compound  space group  expt.  functional  atomic volume [Å³ per atom]
SrTb2S4  Pnma  -  r2SCAN+rVV10  24.4
BiInO3  No. 62  volume = 13.99 Å³/atom (diffraction)  HSEsol  13.3
LiFeAs  No. 129  volume = 14.94 Å³/atom (100 K, diffraction)  r²SCAN  15.7
Na2BiTi2NbO3F12  No. 9  -  r2SCANh  14.5
MgBeSi  No. 216  -  r²SCAN  15.0
CaSn2O5  No. 63  -  HSE06  14.2
TiSe  No. 186  TiSe (P63/mmc): volume = 17.06 Å³/atom (diffraction)  HSE06  25.1
La3GaO6  No. 36  -  r²SCAN  15.8
Hf24N23  No. 157  -  r²SCAN  11.8
Ti6Sn2C  P-3m1  -  r²SCAN  16.5
Ba2H3I  P-3m1  -  r²SCAN  23.8
TmHf3B8  No. 191  -  r²SCAN  10.2
TaNb2Sn  No. 63  -  r²SCAN  18.7
MnPdPt2O6  No. 1  -  r2SCAN+U  11.8
CaBeGe  No. 109  -  r²SCAN  19.2
Na4B5C5  No. 8  -  r²SCAN  10.2
AgGe2AsP2  No. 36  -  HSE06+D3  21.0
Hf3Al3C  No. 227  -  r²SCAN  16.4
TlOs3O9  No. 191  -  r2SCAN+rVV10  13.1
D022 TaAl3  I4/mmm  volume = 15.75 Å³/atom (293 K, diffraction)  r²SCAN  15.6
MgRhBi  No. 62  -  r2SCAN+rVV10  20.8
Ba2AuSn16  Fd-3m  -  r²SCAN  36.8
Ti2NbGaH  No. 123  -  r²SCAN  13.5
NaCd13  Fm-3c  -  r²SCAN  23.4